Simulation summary

formula & space group & case & method & remark & calculated VBM–CBM gap [eV] & expt. \\
\hline
Fe1 P2 S6 V1 & C2 & under an applied pressure of 4 GPa & r²SCAN & - & 0.91 & - \\
As2 In5 P1 Sb2 & R3m & ε$_{biax}$ = +1% in the (0001) plane & PBE & - & 0.00 & - \\
tetragonal perovskite barium titanium oxide & - & - & WC & - & 1.69 & band gap = 3.1 eV (bulk) \\
Ba2 Hf1 O6 Zr1 & P4/mmm & - & HSE06@PBE & - & 5.17 & - \\
MgBrI & P3m1 & - & GW (G0W0 from PBE) & - & 4.86 & - \\
Cl1 Cs2 F1 & R-3m & +2.4% equibiaxial strain in (0001), other strain components zero & PBEsol & - & 4.96 & - \\
MgVPBr & Pmm2 & - & r²SCAN & - & 0.00 & - \\
Ge2 Hf1 O8 Zr1 & I-4 & ε_[001] = -4.5%, uniaxial & HSE06@PBE & - & 5.88 & - \\
CsScBr2Cl & P4/mmm & - & PBEsol & - & 0.00 & - \\
Pt1 Ru2 & Immm & - & PBE & - & 0.00 & - \\
Hf4Se7Te & Pm & +3% biaxial strain in the (001) plane, other dimensions held & PBE & doubtful: the gap is so narrow that the bands may be crossed or inverted & 0.11 & - \\
In3 N1 P1 Sb1 & P3m1 & - & WC & - & 0.00 & - \\
C1 N1 Nb2 & R-3m & ε$_{biax}$ = +2% in the (10-10) plane & AM05 & - & 0.00 & - \\
fluorite-type barium dichloride & - & - & HSE06 & - & 6.69 & - \\
Hf1 O6 Pb2 Zr1 & P4/mmm & - & HSE06@PBE & - & 3.50 & - \\
MoSe2 & - & sheet, -1% biaxial strain in its plane & PBEsol & - & 1.56 & - \\
ordered Hf$_{0.75}$Zr$_{0.25}$Se$_{2}$ & P-42m & - & PBE & - & 0.44 & - \\
Ga2 In1 N3 & P3m1 & - & r²SCAN & - & 0.80 & - \\
ordered Mg$_{0.5}$Zn$_{0.5}$O & P3m1 & -3% equibiaxial strain in (10-10), other strain components zero & PBE0@PBE & - & 5.31 & Mg0.5Zn0.5O (alloy): band gap = 4.5 eV (film, metastable solid solution) \\
N5 Ti3 V2 & Immm & ε_[100] = -1%, uniaxial & PBEsol & - & 0.00 & - \\
titania (TiO$_{2}$) & Fd-3m & - & LDA & - & 3.30 & TiO2 (tetragonal): band gap = 3.05 eV \\
Ge3 S2 Se1 & P-3m1 & - & PBEsol & - & 0.00 & - \\
α-PbO2-type SnO2 & Pbcn & - & PBE0@PBE & - & 3.71 & SnO2 (Pbcn): band gap = 3.74 eV (film, optical transmission) \\
caesium silver antimony iodide (Cs$_{2}$AgSbI$_{6}$) & P4/mmm & ε_[110] = -1.5%, uniaxial & LDA & - & 0.00 & - \\
B1 caesium fluoride & - & - & HSE06@PBE & - & 7.53 & band gap = 9.8 eV (NaCl structure) \\
Ca2 Ge4 Hf1 Mg2 Sc1 & Amm2 & ε$_{biax}$ = -1.6% in the (001) plane & PBEsol & - & 0.00 & - \\
ordered Sb$_{0.5}$P$_{1.5}$In & P-6m2 & constrained to the SbIn$_{2}$As$_{3}$ lattice & r2SCAN+D3(BJ) & - & 0.00 & - \\
CsKMgTe2 & P-4m2 & - & r²SCAN & - & 1.80 & - \\
pyrochlore lanthanum dititanate & Fd-3m & - & MS2 & - & 3.30 & La2Ti2O7 (monoclinic perovskite, P21): band gap = 3.8 eV \\
In2AlGaSe6 & Cm & - & r²SCAN & - & 0.85 & - \\
ordered MoS$_{0.5}$Se$_{1.5}$ & - & 2D form, uniaxially strained by -3% along a shortest lattice vector & GFN1-xTB (tight binding) & - & 1.47 & - \\
Cr2 Mo1 & Fd-3m & - & PBEsol & - & 0.00 & - \\